PBEsol gives a substitutional Sn impurity at the Bi site in intermetallic FeBi$_2$ (I4/mcm) (sublattice concentration 1/16) a unit-cell parameter a of 6.860 angstrom, a cell parameter along the c axis of 5.614 angstrom, a doped-site bond distance d$_{avg}$, averaged over the 15 nearest neighbours of 3.312 angstrom and a ΔV/V (per-atom volumes) of -0.722 %.

r2SCAN+rVV10 predicts that magnesium manganese iodide (Mg$_2$MnI$_6$) (P$\bar{3}$1m) has a unit-cell parameter a of 7.174 angstrom, a cell parameter along the c axis of 6.864 angstrom, a volumetric mass density of 4.695 g/cm3, an average nearest-neighbor distance of 2.908 angstrom and a mean interlayer distance of 6.864 angstrom.

r2SCAN gives a substitutional As impurity at the S site in silver copper gallium sulfide (AgCu$_2$GaS$_4$) (I$\bar{4}$2m) (sublattice concentration 1/16) a unit-cell parameter a of 5.450 angstrom, a cell parameter along the c axis of 10.44 angstrom, a doped-site bond distance d$_{avg}$, averaged over the 4 nearest neighbours of 2.426 angstrom and a ΔV/V (per-atom volumes) of 0.724 %.

r2SCAN gives NiCu3 (P4/mmm) a unit-cell parameter a of 2.509 angstrom, a cell parameter along the c axis of 7.075 angstrom, a volumetric mass density of 9.296 g/cm3, an average nearest-neighbor distance of 2.488 angstrom and a smallest interatomic separation of 2.482 angstrom.

r2SCAN gives a substitutional Ir impurity at the Pt site (site 1 of 3) in barium platinum phosphide (BaPt$_2$P$_3$) (P2$_1$/c) (sublattice concentration 1/8) a unit-cell parameter a of 8.400 angstrom, a cell parameter along the b axis of 5.800 angstrom, a cell parameter along the c axis of 11.68 angstrom, a doped-site bond distance d$_{avg}$, averaged over the 4 nearest neighbours of 2.295 angstrom and a ΔV/V (per-atom volumes) of 0.150 %.

As measured, Cs2BaI4 (phase not stated) has a density of 4.5 g/cm³ (Eu-doped). r2SCAN predicts that Cs2BaI4 (C2/m) has a unit-cell parameter a of 15.37 angstrom, a cell parameter along the b axis of 5.150 angstrom, a cell parameter along the c axis of 10.52 angstrom, a volumetric mass density of 4.047 g/cm3, an average nearest-neighbor distance of 3.578 angstrom and a conventional-cell β of 116.2 °.

r2SCAN predicts that a substitutional Pb impurity at the Zr site (site 4 of 4) in zirconium telluride (Zr$_5$Te$_6$) (P$\bar{3}$m1) (sublattice concentration 1/15) has a unit-cell parameter a of 11.92 angstrom, a cell parameter along the c axis of 7.177 angstrom, a doped-site bond distance d$_{avg}$, averaged over the 11 nearest neighbours of 3.394 angstrom and a ΔV/V (per-atom volumes) of 2.077 %.

r2SCAN gives WIr2Rh (Amm2) a unit-cell parameter a of 4.381 angstrom, a cell parameter along the b axis of 5.488 angstrom and a cell parameter along the c axis of 9.521 angstrom.

In experiments on Ba5Ta4O15 (P-3m1), a = 5.79, c = 11.802 Å (powder XRD). PBEsol gives hexagonal perovskite Ba$_5$Ta$_4$O$_{15}$ a unit-cell parameter a of 5.763 angstrom and a cell parameter along the c axis of 11.76 angstrom.

HSE06 predicts that a substitutional S impurity at the Te site in zinc-blende beryllium telluride (with 6.25% sulfur) has a unit-cell parameter a of 5.582 angstrom, a doped-site bond distance d$_{avg}$, averaged over the 4 nearest neighbours of 2.179 angstrom and a ΔV/V (per-atom volumes) of -2.536 %.

r2SCAN predicts that rubidium iridium oxide (Rb$_4$IrO$_4$) (C2/m) has a unit-cell parameter a of 9.689 angstrom, a cell parameter along the b axis of 6.519 angstrom and a cell parameter along the c axis of 6.379 angstrom.

r2SCAN predicts that a substitutional Ti impurity at the Hf site (12-fold site) in intermetallic Hf$_3$Ni$_7$ (P$\bar{1}$) (with 8.33% titanium) has a unit-cell parameter a of 6.431 angstrom, a cell parameter along the b axis of 6.497 angstrom, a cell parameter along the c axis of 7.575 angstrom, a doped-site bond distance d$_{avg}$, averaged over the 12 nearest neighbours of 2.650 angstrom and a ΔV/V (per-atom volumes) of -0.844 %.